Computed values

Compound  Space group  System  Functional  Remark  Result  observed
monoclinic SnGeSi₄  Cm  -  r2SCAN meta-GGA  -  min. optical phonon freq. at Γ (imag. as negative) 88.25 1/cm; direction-averaged lattice contribution to the thermal conductivity at 300 K 34.99 W/m·K; Tr(κL)/3 at 300 K with zero isotopic mass variance 38.67 W/m·K  -
hexagonal HfNiP  P-6m2  +1.2% equibiaxial strain in (0001)  DFT (PBEsol)  without LO-TO splitting  maximum zone-center phonon frequency (no LO-TO splitting) 426 1/cm  -
monoclinic scandium sesquisulfide (Sc₂S₃)  C2/m  -0.75% [010] uniaxial strain  DFT (PBEsol)  -  min. optical phonon freq. at Γ (imag. as negative) 81.14 1/cm  -
Lu2O2Te  P-3m1  +1% biaxial strain in the (10-10) plane  r2SCAN meta-GGA  -  V/N 18.1 A^3/atom  -
BeZnSe2  R-3m  -  HISS  -  min. optical phonon freq. at Γ (imag. as negative) -161.7 1/cm  -
tetragonal ZnHgSn₂As₄  I-4  -  HISS  -  V/N 26.3 A^3/atom  -
tetragonal Pd₇Zn  I4/mmm  -  PET-OMAD-S (machine-learned potential)  -  arithmetic mean of the Voigt and Reuss shear moduli 47.93 GPa; modulus of elasticity (Hill average) 132.3 GPa; single-crystal elastic constant C11 215.5 GPa; single-crystal elastic constant C12 169.7 GPa; single-crystal elastic constant C13 169.7 GPa; single-crystal elastic constant C33 212.8 GPa  -
trigonal CsYBiH  P3m1  -  DFT-LDA  -  V/N 34.7 A^3/atom  -
rhombohedral SrMgTe₂  R-3m  -  B3LYP  -  computed Eg 2.89 eV  -
GaSBr  C2/m  -  PET-OMat-S+D3(BJ) (machine-learned potential)  -  arithmetic mean of the Voigt and Reuss shear moduli 10.59 GPa; modulus of elasticity (Hill average) 26.40 GPa; VRH Poisson's ratio 0.247  -
MgP4  P21/c  at 2.5 GPa  r2SCAN meta-GGA  -  V/N 18.9 A^3/atom  MgP4 (P21/c) at ambient pressure: volume 19.46 Å³/atom (diffraction)
IrPdO4  Cmmm  +2.25% biaxial strain in the (001) plane  MS2  -  net magnetization 0.20 μB/atom  -